Computed values

When jagüéite (Cu2Pd3Se4) is calculated with r2SCAN, the atomic volume is 17.8 Å3/atom. Experiment gives CaSiN2 (Pbca) a volume of 12.11 Å³/atom (150 K, diffraction). We ran r2SCAN+rVV10 on calcium silicon nitride (No. 9) and found that its atomic volume is 12.1 Å3/atom. When KPtSbO4 (Pnma) is calculated with r2SCAN, the atomic volume is 16.7 Å3/atom. When CTeTh (No. 12) is calculated with vdW-DF3-opt2, the atomic volume is 26.1 Å3/atom. We ran r2SCAN+rVV10 on FISn (No. 31) and found that its atomic volume is 26.7 Å3/atom. When F4Li2Mg (No. 12) is calculated with rev-vdW-DF2, the atomic volume is 11.3 Å3/atom. We ran PBEsol on BiFO2Pb (No. 17) and found that its atomic volume is 19.0 Å3/atom. When Li3TaO4 (C2/c) is measured, the volume is 9.39 Å³/atom (diffraction). When beta-lithium orthotantalate (No. 15) is calculated with r2SCAN+rVV10, the atomic volume is 9.2 Å3/atom. We ran r2SCAN on BaHO3Sc (No. 26) and found that its atomic volume is 12.7 Å3/atom. We ran r2SCAN on O8RbSe2Tl (No. 150) and found that its atomic volume is 16.8 Å3/atom. When AcGePd (No. 187) is calculated with r2SCAN, the atomic volume is 24.9 Å3/atom. When CInSc2 (No. 166) is calculated with r2SCAN, the atomic volume is 18.5 Å3/atom. When Cd2CuI5 (No. 63) is calculated with r2SCAN+rVV10, the atomic volume is 34.8 Å3/atom. When CaMg3Ni2 (P6/mmm) is calculated with PBEsol, the atomic volume is 19.1 Å3/atom. We ran r2SCAN+rVV10 on scheelite-type sodium perrhenate and found that its atomic volume is 13.3 Å3/atom. When K2Se3Ti (No. 15) is calculated with r2SCAN+rVV10, the atomic volume is 29.3 Å3/atom. We ran r2SCAN+rVV10 on AuNaS (No. 63) and found that its atomic volume is 22.3 Å3/atom. When tungsten oxytribromide (No. 71) is calculated with PBEsol, the atomic volume is 26.5 Å3/atom. We ran r2SCAN on potassium graphite (No. 47) and found that its atomic volume is 12.5 Å3/atom. We ran r2SCAN on La3MgSb2 (P-4m2) and found that its atomic volume is 31.9 Å3/atom. In experiments on Ba3Nb6O26Si4 (P-62m), the volume is 14.19 Å³/atom (diffraction). We ran PBE0 on Ba3Nb6O26Si4 (No. 157) and found that its atomic volume is 14.1 Å3/atom. When Si2PS3 (P2/m) is calculated with HSE06+D3, the atomic volume is 21.2 Å3/atom. When AgAuLi2 (No. 225) is calculated with r2SCAN, the atomic volume is 15.1 Å3/atom. When BaCdO6Ti2 (No. 148) is calculated with r2SCAN, the atomic volume is 13.0 Å3/atom.